Simulation summary

DFT-PBEsol predicts that Na2TiCl6 (Fm-3m) (remark: doubtful) has a hole mass (harmonic mean over directions) of 1.259 m_e.
SevenNet-l3i5 (machine-learned potential) gives CdZn3SSe3 (R3m) (-2% uniaxial deformation along [1-100]) an energy relative to the unstrained cell of 1.623 meV/atom and a uniaxial stress, positive in tension of -1.060 GPa.
DFT-PBE predicts that KAsO2 (R-3m) has a volume of 14.7 Å³/atom. Experiment gives KAsO2 (Pbcm) a volume of 18.03 Å³/atom (diffraction).
DFT (LDA) gives AuFeOSe (Cmme) a magnetic moment of 0.00 μB/atom.
MACE-MPA-0 (machine-learned potential) gives NaMgHBr2 (Pmmm) a lowest optical phonon at the zone centre (negative if imaginary) of 56.45 cm⁻¹.
DFT-PBEsol gives Hf2Zr2VN5 (R-3m) a lattice constant a of 3.157 Å, a lattice constant c of 38.16 Å, a density of 9.989 g/cm³ and a mean distance to the nearest neighbour of 2.203 Å.
DFT-PBE predicts that CoNi2Si6 (I4/mmm) (under biaxial strain of +0.5% in the (110) plane) has a computed band gap of 0.00 eV.
GFN1-xTB (tight binding) predicts that wurtzite SiGe (P63mc) (-1% uniaxial deformation along [1-100]) has a volume of 23.0 Å³/atom.